Simulation summary

r²SCAN predicts that the molybdenum nitride Mo₄N₃ (space group P6₃/mmc) has an average volume per atom of 10.9 Å^3/atom.

r2SCAN+rVV10 predicts that the nickel silicide Ni₇Si₃ (space group C2/m) has an average volume per atom of 10.5 Å^3/atom.

r²SCAN gives Ti3CrCo2 (space group Cmmm) an average volume per atom of 13.6 Å^3/atom.

r²SCAN predicts that Cu8Sn (space group I4/mmm) has an average volume per atom of 12.6 Å^3/atom.

r²SCAN gives Tl2SeO4 (space group Pnma) an average volume per atom of 18.9 Å^3/atom. In the lab, Tl2SeO4 (Pnma) shows a volume of 18.84 Å³/atom (291 K, diffraction).

r²SCAN gives TeSO5 (space group P-1) an average volume per atom of 13.8 Å^3/atom.

HSE gives Mg2Sn2AsP3 (space group C2) an average volume per atom of 25.6 Å^3/atom.

r2SCAN+D4 gives the actinium nitride Ac₄N₃ (space group R3̄m) an average volume per atom of 24.3 Å^3/atom.